Computed values

compound, space group, system, experiment, theory, remark, result
Cd1 Mg2 Se3, "Cc, No. 9", -, -, MACE-MPA-0+D3(BJ) (machine-learned potential), -, E_f -1.02 eV/atom
N3 Na1 Zr2, "P-3m1, No. 164", -, -, DFT-PBEsol, -, static dielectric constant 35.3
C1 Si5 Y8, "I-4, No. 82", "+2.4% biaxial strain in the (001) plane, other dimensions held", -, WC, -, computed VBM–CBM gap 0.00 eV
WC-type VN, P-6m2, -, VN (Fm-3m): volume = 8.77 Å³/atom (diffraction), HSEsol, -, atomic volume 8.1 A^3/atom
Bi1 Gd1 Y1, "I4/mmm, No. 139", -, -, DFT-PBEsol, -, total magnetic moment per atom 2.56 μ_B/atom
N1 W2, "R-3m, No. 166", at 8 GPa, -, SCAN+rVV10, -, computed VBM–CBM gap 0.00 eV
Ga1 Ni1 P1, "F-43m, No. 216", on the lattice of NiAlP, -, DFT (r2SCAN), -, minimum optical phonon frequency ω_min at the Γ point (imaginary modes negative) 238.0 cm-1
Sr2YS3, P-3m1, on the lattice of Ca2YS3, -, DFT-PBEsol, -, ρ × λ parallel to the c axis 88.75 10⁻¹⁶ Ω m²
ordered Bi2S0.5Se0.5Te2, "Pm, No. 6", -, -, HISS, -, computed VBM–CBM gap 1.32 eV
Ca1 Eu2 In3 La3 Zn3, "Imm2, No. 44", -, -, DFT-PBEsol, -, E_f -0.39 eV/atom
Au3 Bi1 S4, "I-42m, No. 121", -, -, hybrid DFT (HSE06), -, minimum optical phonon frequency ω_min at the Γ point (imaginary modes negative) 20.02 cm-1
Bi3 In1 S6, "R3m, No. 160", -, -, r²SCAN+D3(BJ), without LO-TO splitting, highest optical phonon frequency at Γ 279 cm-1
Pd1 Si2 V2, "Immm, No. 71", -, -, HSE03, without LO-TO splitting, highest optical phonon frequency at Γ 501 cm-1
Y2ZnSi, Amm2, -, -, r²SCAN-L, -, computed VBM–CBM gap 0.00 eV
ScSn2, Cmcm, -, -, HSEsol, -, minimum optical phonon frequency ω_min at the Γ point (imaginary modes negative) 62.10 cm-1
Cu4 Pt1 Ta1, "F-43m, No. 216", -, -, SevenNet-l3i5 (machine-learned potential), -, atomic volume 13.1 A^3/atom